[PET-MAD-S 1.6 (machine-learned potential)] ScAl3N4 [Pm-3m], under uniaxial strain of +1% in the [110] direction: volume = 9 Å³/atom
[PBE+D3(BJ)] W3MoS8 [P-6m2]: volume = 17 Å³/atom
[DFT (PBEsol)] SnSi4C5 [P3m1], pressure: 6 GPa: volume = 11 Å³/atom
[SevenNet-0 (machine-learned potential)] TiCu [C2/m]: volume = 15 Å³/atom; vs expt.: TiCu (P4/mmm): volume = 14.08 Å³/atom (diffraction)
[DFT (PBE)] CoNi3Si4 [R3], under biaxial strain of -2% in the (0001) plane: volume = 11 Å³/atom
[WC] Zr4Sn2CN [P-3m1]: volume = 17 Å³/atom
[DFT (PBEsol)] SnAsGe2 [Pmm2], pressure: 8 GPa: volume = 19 Å³/atom
[optB88-vdW] Ga2TeSe [R3m]: volume = 29 Å³/atom
[PET-OMAD-S (machine-learned potential)] PbHgSSe [Pmm2]: volume = 26 Å³/atom
[r2SCAN meta-GGA] Sc2InN3 [P-3m1]: volume = 12 Å³/atom
[r2SCAN meta-GGA] chalcopyrite CuGaSe2, under biaxial strain of -1.2% in the (001) plane: volume = 22 Å³/atom; vs expt.: unstrained CuGaSe2 (I-42d): volume = 21.76 Å³/atom (293 K, diffraction)
[DFT (PBEsol)] TaMo [Cmmm], under biaxial strain of +1.6% in the (001) plane: volume = 17 Å³/atom